MnHfO2F2 (#109) was studied in r²SCAN+U, where its volume equals 13.0 A^3/atom.
Within HSE06+D3, sodium bismuth sulfide (NaBiS2) (#43) is found to have a volume of 22.5 A^3/atom.
Ca(OH)Br·H2O (Pmm2) was studied in r²SCAN+D3, where its volume equals 13.2 A^3/atom.
Within r²SCAN+rVV10, LiAg3VO4 (C2/m) is found to have a volume of 13.8 A^3/atom.
Fe3V2WO12 (Cc) was studied in r²SCAN+U, where its volume equals 10.6 A^3/atom.
Within r²SCAN, LiTl2 (#139) is found to have a volume of 24.1 A^3/atom.
tetrarooseveltite (bismuth(III) arsenate) was studied in GGA-PBE, where its volume equals 13.1 A^3/atom. Experiment gives it a volume of 12.58 Å³/atom (diffraction).
Within r²SCAN+U, KVMoF6 (#8) is found to have a volume of 15.5 A^3/atom.
Within r²SCAN, Rb2K4S3 (C2/m) is found to have a volume of 35.6 A^3/atom.
NaLi2GaP2 (#26) was studied in r²SCAN+rVV10, where its volume equals 16.6 A^3/atom.
POCl3 (#14) was studied in r²SCAN+D4, where its volume equals 24.9 A^3/atom.
Within r²SCAN, BaPb(CO3)2 (Pmn21) is found to have a volume of 14.4 A^3/atom.
Within r²SCAN, Ca3Co2Ni7 (#166) is found to have a volume of 14.4 A^3/atom.
Within GGA-PBE, Heusler Ni2ZrIn (#225) is found to have a volume of 15.8 A^3/atom.
K2LiLuF6 (#225) was studied in r²SCAN0, where its volume equals 14.2 A^3/atom.
Within GGA-PBE, SrOs3Ir3As4 (#187) is found to have a volume of 16.2 A^3/atom.